DFT results

orthorhombic NiGe (space group Pnma), (100) surface, 13.3 Å film
functional: GGA-PBEsol
theoretical band gap: 0.00 eV

monoclinic Nb2Si3C5 (space group Cm), neutral vacancy on the Si sublattice (site 2 of 2), 30-atom simulation cell
functional: AM05
density of states within about 0.4 eV of the Fermi level: 0.306 states/eV per atom

α-Cr2O3, neutral vacancy on the Cr sublattice, 40-atom cell, Cr-rich growth conditions
functional: r2SCAN+rVV10
remark: doubtful: it includes the strain energy of another functional's geometry
defect formation energy: 6.27 eV

CsCl-type RuHf (110) surface, 9.1-Å-thick slab
functional: revPBE
remark: doubtful: it includes the strain energy of another functional's geometry
surface energy: 2.13 J/m2

orthorhombic MoW2Si6 (001) surface (space group C222), 6.6-Å-thick slab
functional: GGA-PBE
remark: doubtful: it includes the strain energy of another functional's geometry
surface energy: 2.06 J/m2

trigonal CuLi5Cl6 (space group P3m1), neutral vacancy on the Li sublattice (site 3 of 5), 36-atom simulation cell
functional: GGA-PBE
mean outward shift of the defect site's first shell of neighbours: 0.172 Å
largest shift of a host atom: 0.875 Å

rutile TiO2 (110) surface, 9.7-Å-thick slab
functional: LDA
electron affinity: 6.33 eV
experiment: TiO2 (rutile, P42/mnm): electron affinity = 4 eV

hexagonal TaTe2 (space group P63/mmc), freestanding sheet, N = 5 layers
functional: rSCAN
theoretical band gap: 0.00 eV
experiment: bulk TaTe2 (C2/m): band gap = 0 eV (metallic, no gap)

monoclinic HfO2 (001) surface (space group P21/c), 7.8-Å-thick slab
functional: LAK
ionization energy: 7.63 eV

CoPt2Ni2 (space group Imm2)
functional: PET-OMat-S (machine-learned potential)
energy of formation: -0.04 eV/atom

Heusler SnAg2Li, neutral vacancy on the Sn sublattice, 32-atom simulation cell
functional: GGA-PBEsol
remark: doubtful
density of states within about 0.4 eV of the Fermi level: 0.284 states/eV per atom

monoclinic In5P4As (space group Cm), Ge atom occupying a P lattice site (site 3 of 4), sublattice concentration 1/12
functional: r²SCAN
theoretical widest gap near the Fermi level: 0.496 eV
theoretical gap between filled and empty levels: 0.000 eV

wurtzite BeO (10-10) surface (space group P63mc), 11.7-Å-thick slab
functional: GGA-PBE
electron affinity: 1.34 eV
experiment: BeO (P63mc): electron affinity = 1.5 eV

NbPS (space group Immm), (001) surface, 11.9 Å film
functional: GGA-PBEsol
work function: 5.08 eV

hexagonal ZnMgO2 (space group P-6m2), neutral F interstitial, 32-atom simulation cell
functional: GGA-PBEsol
largest shift of a host atom: 0.154 Å

AlN, O atom occupying a N lattice site, O doping level: 6.25%
functional: PBE+D4
theoretical widest gap near the Fermi level: 3.797 eV
theoretical gap between filled and empty levels: 0.000 eV
experiment: undoped AlN (adamantine, P63mc): band gap = 6.2 eV (300 K)

tetragonal CdTeMoO6 (space group P-421m), freestanding sheet, N = 2 layers
functional: HSE06@PBE
electron affinity: 4.29 eV

tetragonal AlGaN2 (110) surface (space group P4/mmm), 10.3-Å-thick slab
functional: PBE0@PBE
ionization energy: 5.47 eV

FeCu4Al5 (space group C2/m), (010) surface, 6.0 Å film
functional: PET-OMat-S (machine-learned potential)
surface energy: 1.40 J/m2

BaCuF4 (space group Cmc21)
functional: r²SCAN
largest spin moment on one atom: 0.785 μB

rhombohedral CaB3C3 (space group R3m), neutral H interstitial, 28-atom simulation cell
functional: GGA-PBEsol
density of states within about 0.4 eV of the Fermi level: 0.257 states/eV per atom

CdZn2SeTe2 (space group P3m1), (11-20) surface, 4.3 Å film
functional: GGA-PBEsol
theoretical smallest direct gap: 2.266 eV

trigonal WSiC2 (space group P3m1), Ga atom occupying a Si lattice site (site 2 of 2), sublattice concentration 1/8
functional: GGA-PBEsol
remark: doubtful: it includes the strain energy of another functional's geometry
substitution energy: 1.57 eV

Tc (space group Fm-3m)
functional: WC
theoretical band gap: 0.00 eV
experiment: Tc (P63/mmc): band gap = 0 eV (a metal, no gap)

GaAlO3 (space group R3c), neutral Al-on-Ga antisite, 40-atom cell, from the pure elements
functional: PET-OMat-S+D3(BJ) (machine-learned potential)
defect formation energy: -2.95 eV

orthorhombic TaAgS3 (110) surface (space group Cmcm), 9.9-Å-thick slab
functional: GGA-PBE
mean distance to the nearest neighbour: 2.429 Å
distance between the film's outermost nuclei: 9.378 Å
shortest distance between two atoms: 2.345 Å

tetragonal TaBiO4 (110) surface (space group I41/amd), 10.6-Å-thick slab
functional: GGA-PBE
surface energy: 0.53 J/m2

AlZr2N MAX phase
functional: GGA-PBEsol
density of states within about 0.2 eV of the Fermi level: 0.383 states/eV per atom

tetragonal SrZrO3 (space group I4/mcm)
functional: GGA-PBEsol
remark: doubtful: it includes the strain energy of another functional's geometry
energy of formation: -3.37 eV/atom
experiment: SrZrO3 (Pnma): formation enthalpy = -3.665 eV/atom (298 K)

hexagonal WNbSe2Te2 (space group P-6m2), Sb atom occupying a Te lattice site, Sb doping level: 12.5%
functional: PBE+D3(BJ)
density of states within about 0.4 eV of the Fermi level: 0.438 states/eV per atom

hexagonal TlMo3Te3 (10-10) surface (space group P63/m), 8.2-Å-thick slab
functional: HSE
theoretical band gap: 0.00 eV

tetragonal HfZrGeTiO8 (space group I-4), Bi atom occupying a Hf lattice site, sublattice concentration 1/4
functional: GGA-PBEsol
remark: doubtful
substitution energy: 8.20 eV